First-principles data

Calculations on wurtzite zinc(II) selenide with r2SCAN meta-GGA yield an atomic volume of 22.8 Å3/atom. Measurements on ZnSe (P63mc) find a volume of 22.39 Å³/atom (diffraction).